Calculations on Mn3FeNi6 [P4/mmm] (start: PBEsol) with G₀W₀@PBEsol yield an electron lifetime at 2 eV (G0W0 on PBEsol) of 3.3 fs, an electron IMFP at 2 eV from PBEsol-based G0W0 of 1.2 nm, an inelastic lifetime τ of 2 eV holes from PBEsol-based G0W0 of 2.0 fs, a hole λ_inel (2 eV, G₀W₀ on PBEsol) of 0.3 nm, an electron IMFP at 5 eV from PBEsol-based G0W0 of 1.1 nm and a ratio of majority-spin to minority-spin electron inelastic mean free paths at 2 eV (G0W0 on PBEsol) of 18.4.

Measurements on Al2O3 (α, R-3c) find a formation enthalpy of -1675.7 kJ/mol. With DFT (r2SCAN), we obtain for orthorhombic Al2O3 [Pmc2_1] a formation energy of -3.2 eV per atom.

With r²SCAN, averaged at 300 K, over all directions, we obtain for tetragonal KAg2SbS4 [I-42m] an average hole effective mass of 0.68 m_e.

Calculations on monoclinic La2Ti2O7 (gap: HSE06, wavelength: 193, period: 100, width: 30, height: 150) with r²SCAN with the gap of HSE06, with independent particles yield a thin-film refractive index (n) at λ = 193 nm of 2.36 and an extinction coefficient k of the film at 193 nm of 1.20.

With DFT (PBEsol), we obtain for a (0001)-oriented rhombohedral Sn7Sb2Te2 surface [R-3m] a specific surface energy of 0.4 J/m².

Experimentally, BiVO4 (Pbcn) has a volume of 13.51 Å³/atom (diffraction). Calculations on monoclinic BiVO4 [C2] with DFT (r2SCAN) yield a mean atomic volume of 15 Å3/atom.

With hybrid DFT (HSE06), we obtain for orthorhombic CaRuO4 [Pbcn] a theoretical bandgap of 2.1 eV.

With DFT (r2SCAN), we obtain for a (021)-oriented monoclinic Dy6ZnTiO12 surface [Cm] a specific surface energy of 1.2 J/m².